First-principles data

## orthorhombic W₃Mo₂ (Fmmm), uniaxial strain ε = +0.75% along [001]
EAM (force field) results
mean atomic volume: 16 A^3/atom

## hexagonal tungsten trioxide (P6/mmm)
PET-OMat-S (machine-learned potential) results
mean atomic volume: 16 A^3/atom
experimental value: volume = 14.99 Å³/atom (diffraction)

## tetragonal LaIr₂GeSi (I4mm)
r²SCAN results
mean atomic volume: 18 A^3/atom

## rhombohedral Hf₅C₄O (R3̄m)
PBEsol results
mean atomic volume: 12 A^3/atom

## orthorhombic In₄PAsSb₂ (Amm2), external pressure of 1 GPa
LDA results
mean atomic volume: 30 A^3/atom

## hexagonal LiBa₂AgP₂ (P6̄m2)
LC-ωPBE results
mean atomic volume: 25 A^3/atom

## monoclinic CoPtV₂Si₄ (Pm)
PBEsol results
mean atomic volume: 13 A^3/atom

## monoclinic Cd₃Se₂S (Pm)
r²SCAN results
mean atomic volume: 28 A^3/atom

## cubic HfPdCoGa (F4̄3m)
HSE06 results
mean atomic volume: 15 A^3/atom

## orthorhombic Ta₆MoW₄Co (Imm2)
BEEF-vdW results
mean atomic volume: 17 A^3/atom

## tetragonal LaZrPd₆ (P4/mmm), uniaxial strain ε = +0.75% along [100]
r²SCAN-L results
mean atomic volume: 18 A^3/atom

## monoclinic AlNbO4 (C2/m)
PBEsol results
mean atomic volume: 12 A^3/atom

## tetragonal Ni₉ZnSn₂ (P4/mmm)
HSE06 results
remark: doubtful
mean atomic volume: 12 A^3/atom

## monoclinic Ti₅Te₆Se₂ (C2/m)
PBEsol results
mean atomic volume: 24 A^3/atom

## In2Al2PAs3 (Cmm2), -1.5% biaxial strain in the (001) plane
PBEsol results
mean atomic volume: 24 A^3/atom

## orthorhombic Pt₃Pd₇ (Amm2)
r²SCAN results
mean atomic volume: 15 A^3/atom

## rhombohedral La₂NiCdO₆ (R3), R3 configuration, 43% heteroatomic pairs
PBEsol results
mean atomic volume: 13 A^3/atom

## tetragonal CoPt₄Ni₃ (I4/mmm), external pressure of 1.5 GPa
SevenNet-0 (machine-learned potential) results
mean atomic volume: 13 A^3/atom

## δ-TaN (Fm-3m), at 7.5 GPa
LAK results
mean atomic volume: 11 A^3/atom
experimental value: TaN (P6/mmm) at ambient pressure: volume = 11.31 Å³/atom (diffraction)

## tetragonal Y₄Zn₄AlPb (P4/m)
r²SCAN results
mean atomic volume: 22 A^3/atom

## orthorhombic HZnOF (Pmn2₁)
SevenNet-0 (machine-learned potential) results
mean atomic volume: 9 A^3/atom
experimental value: HZnOF (Pnma): volume = 9.38 Å³/atom (diffraction)

## ZrTa2C3 (I4/mmm)
r²SCAN results
mean atomic volume: 12 A^3/atom

## Sn4SSe2Te (P2/m), at 1.5 GPa
PBEsol results
mean atomic volume: 26 A^3/atom

## PuRh2 (Fd-3m)
PET-OMat-S (machine-learned potential) results
mean atomic volume: 17 A^3/atom
experimental value: volume = 17.49 Å³/atom (diffraction)